Simulation summary

Q: What does DFT-r2SCAN give for ZnTiN2 (Pna21)?
A: The bulk modulus K is 171 GPa.

Q: What does DFT-r2SCAN give for tetragonal TiFeNi₂ (P4/mmm)?
A: The bulk modulus K is 186 GPa.

Q: What does DFT-r2SCAN give for Co2Pd (P-3m1)?
A: The bulk modulus K is 205 GPa.

Q: What does DFT-r2SCAN give for VPt8 (I4/mmm)?
A: The bulk modulus K is 273 GPa.

Q: What does DFT-r2SCAN give for η-carbide-type Mo₃Co₃N?
A: The bulk modulus K is 257 GPa.
When it is measured, the bulk modulus is 350 GPa (powder, X-ray diffraction in a diamond anvil cell).

Q: What does DFT-r2SCAN give for hexagonal Er (P6₃/mmc)?
A: The bulk modulus K is 44 GPa.
As measured, it has a bulk modulus of 41 GPa.

Q: What does DFT-r2SCAN give for tetragonal Ta₂Co₅ZnB₂ (P4/mbm)?
A: The bulk modulus K is 231 GPa.

Q: What does DFT-r2SCAN give for tetragonal MgIr₂O₆ (P4₂/mnm)?
A: The bulk modulus K is 227 GPa.